Simulation summary

Task: estimate the HSE06 hybrid DFT result for BeMgZn₂Te₄ (beryllium magnesium zinc telluride) (P-42m, No. 111).
Answer: calculated electronic band gap 2.6 eV

Q: What does HSE06 hybrid DFT give for the Nb-Pt-Ga compound Nb₆PtGa (Pm-3, No. 200)?
A: The calculated electronic band gap is 0.0 eV.

Q: What does HSE06 hybrid DFT give for GaAl₂PAs₂ (P3m1, No. 156) ((0001) in-plane biaxial strain of +2.4%)?
A: The calculated electronic band gap is 1.9 eV.

Q: What does HSE06 hybrid DFT give for Y3O (R-3c)?
A: The calculated electronic band gap is 0.0 eV.

Q: What does HSE06 hybrid DFT give for fergusonite LaNbO4 (C2/c) (-2.4% biaxial strain in the (001) plane)?
A: The calculated electronic band gap is 5.2 eV.
Experiment gives unstrained LaNbO4 (monoclinic fergusonite, C2/c) a band gap of 4.35 eV (powder, UV-vis diffuse reflectance).

Q: What does HSE06 hybrid DFT give for BaCdOPo (P6₃mc, No. 186)?
A: The calculated electronic band gap is 1.5 eV.

Q: What does DFT (PBEsol) give for InGaSe₂ (indium gallium selenide) (Cm, No. 8)?
A: The calculated electronic band gap is 0.3 eV.

Task: estimate the r²SCAN+D4+SOC result for the Ba-Zn-Ga compound BaZnGa₃ (I-4m2, No. 119).
Answer: calculated electronic band gap 0.0 eV

Task: estimate the HSE06 hybrid DFT result for LaMoN3 (Ama2) (on the lattice of YMoN3).
Answer: calculated electronic band gap 2.1 eV

Q: What does r2SCAN meta-GGA give for CdHg₂Zn₂Se₅ (cadmium mercury zinc selenide) (R3m, No. 160)?
A: The calculated electronic band gap is 0.3 eV.

Q: What does r²SCAN+D4 give for Hg3ZnSe4 (R3m) (+1% biaxial strain in the (11-20) plane)?
A: The calculated electronic band gap is 0.0 eV.

Task: estimate the HSE06 hybrid DFT result for CaPb₂Te₃ (calcium lead telluride) (Immm, No. 71).
Answer: calculated electronic band gap 1.6 eV

Q: What does MS-B86bl give for Li3Lu3Zn2Ag (P-62m)?
A: The calculated electronic band gap is 0.0 eV.

Task: estimate the HSE06 hybrid DFT result for CuAs (copper arsenide) (P-3m1, No. 164).
Answer: calculated electronic band gap 0.0 eV

Task: estimate the HSE06 hybrid DFT result for TiMo₂Sb (titanium molybdenum antimonide) (P4₂/mmc, No. 131).
Answer: calculated electronic band gap 0.0 eV

Task: estimate the HSE06 hybrid DFT result for LiCa₄B₃N₆ (Im-3m, No. 229) (fixed LiSr₄B₃N₆ cell).
Answer: calculated electronic band gap 2.9 eV

Task: estimate the HISS result for SrZn₂Si₂N (Fmmm, No. 69).
Answer: calculated electronic band gap 0.0 eV

Task: estimate the DD-r²SCANH result for InAsS₄ (I-4, No. 82) (fixed InPS₄ cell).
Answer: calculated electronic band gap 3.2 eV

Q: What does DFT-LDA give for α-SnS (external pressure of 3 GPa)?
A: The calculated electronic band gap is 0.2 eV.
When SnS (orthorhombic (GeS-type, Pnma)) at ambient pressure is measured, the band gap is 1.16 eV (single crystal, 20 K, x-polarised optical absorption).

Q: What does DFT (PBEsol) give for AuB (I4/mmm) (on the lattice of PtB)?
A: The calculated electronic band gap is 0.0 eV.

Q: What does HSE06 hybrid DFT give for the Pt-Zn-Ga compound Pt₆ZnGa (Cmmm, No. 65)?
A: The calculated electronic band gap is 0.0 eV.

Q: What does GW (G0W0 from r²SCAN) give for MgZn₅S₃Se₃ (P3m1, No. 156)?
A: The calculated electronic band gap is 3.1 eV.

Task: estimate the sX-LDA result for KCd₂InSe₄ (potassium cadmium indium selenide) (I-42m, No. 121).
Answer: calculated electronic band gap 1.4 eV

Q: What does LAK give for TiGeN₂O (Cc, No. 9)?
A: The calculated electronic band gap is 3.0 eV.

Q: What does PBEsol+DMFT give for Sr₂AgCuO₄ (strontium silver copper oxide) (C2/m, No. 12)?
A: The calculated electronic band gap is 0.0 eV.

Task: estimate the DSH result for Ta₂O₅ (tantalum oxide) (Pmmn, No. 59) (uniaxial strain ∥ [001]: +1%).
Answer: calculated electronic band gap 5.1 eV
In experiments on unstrained Ta2O5 (orthorhombic), the band gap is 4.1 eV.

Task: estimate the r²SCANh result for ScBiO₃ (scandium bismuth oxide) (R-3, No. 148) (external pressure of 2 GPa).
Answer: calculated electronic band gap 3.4 eV

Q: What does WC give for Na₂InI₃ (sodium indium iodide) (Immm, No. 71)?
A: The calculated electronic band gap is 2.1 eV.

Task: estimate the DD-RSH-CAM result for Al₂SeS (R3m, No. 160).
Answer: calculated electronic band gap 2.3 eV

Q: What does r2SCAN meta-GGA give for Sr9PN5 (Cm)?
A: The calculated electronic band gap is 0.8 eV.

Q: What does HSE06 hybrid DFT give for NaAgAl₂S₄ (sodium silver aluminum sulfide) (I-4, No. 82)?
A: The calculated electronic band gap is 3.6 eV.

Task: estimate the WC result for the Ba-Y-Ca compound BaY₄Ca (P4/mmm, No. 123).
Answer: calculated electronic band gap 0.0 eV